Simulation summary

We ran RPA@r2SCAN on NaSrGaF₆ (space group P312) and found that its formation energy per atom is -3.35 eV per atom.
We ran HISS on Pd₃PtAg₄ (space group C222) and found that its theoretical electronic band gap is 0.00 eV.
When orthorhombic GeS (space group Pnma) (uniaxially strained by -0.8% along [001]) is calculated with LDA (remark: doubtful: it relaxed to a cell whose proportions differ from the given one's by over 8%), the atomic volume is 19.0 A^3/atom. Experimentally, unstrained GeS (Pnma) has a volume of 20.54 Å³/atom (diffraction).
When AgCNS (space group Pnnm) (biaxially strained by +0.75% in the (001) plane) is calculated with PBEsol (remark: without LO-TO splitting), the highest Γ-point phonon frequency is 2146 cm^-1. In experiments on unstrained AgCNS (C2/c), the highest zone-centre phonon is 2150 cm⁻¹ (powder, Raman).
We ran HSE06 on C54 TiSi2 (space group Fddd) (-2.4% uniaxial strain along [100]) and found that its atomic volume is 13.6 A^3/atom. In the lab, unstrained TiSi2 (Fddd) shows a volume of 14.14 Å³/atom (diffraction).
When PbYAgS₂Se (space group Cmcm) (with the lattice vectors of BaYAgS₂Se) is calculated with PET-OMAD-S (machine-learned potential) (remark: without LO-TO splitting), the highest Γ-point phonon frequency is 256 cm^-1.
We ran PBEsol on SrPdF6 (space group Fm-3m) (remark: without LO-TO splitting) and found that its highest Γ-point phonon frequency is 615 cm^-1.
When Rb₂NaHgF₆ (space group Fm3̄m) (with the lattice vectors of Rb₂NaZnF₆) is calculated with PBEsol, the lowest optical phonon frequency at Γ (imaginary shown as negative) is -55.84 cm^-1.
We ran r2SCAN on Y₃CuO₆ (space group P1̄) and found that its formation energy per atom is -3.08 eV per atom.
We ran SevenNet-0 (machine-learned potential) on Mn4RhAu3 (space group I4/mmm) (remark: not the ground state) and found that its elastic stiffness c44 is 48.60 GPa, its ν_VRH is 0.431, its isotropic aggregate V_P is 3.546 km s⁻¹, its polycrystalline shear wave velocity is 1.233 km s⁻¹ and its Debye temperature from elastic constants is 165.2 K.
When Se₄O₉ (space group R3̄) (-3% biaxial (0001) strain at constant perpendicular cell length) is calculated with vdW-DF3-opt1, the theoretical lowest direct band-gap energy E_dir is 1.900 eV.
We ran HSEsol on TaFePtPd (space group I-4m2) (+2% biaxial strain in the (001) plane, other dimensions held) and found that its D(E) averaged from about 0.2 eV below to about 0.2 eV above E_F is 0.412 states/eV per atom, its spin polarization P close to the Fermi level is -22.58 %, its maximum site-projected spin moment is 2.960 μ_B, its total energy per atom referenced to zero strain is 17.51 meV atom⁻¹ and its mean in-plane stress σ_∥ (positive = tensile) is 9.031 GPa.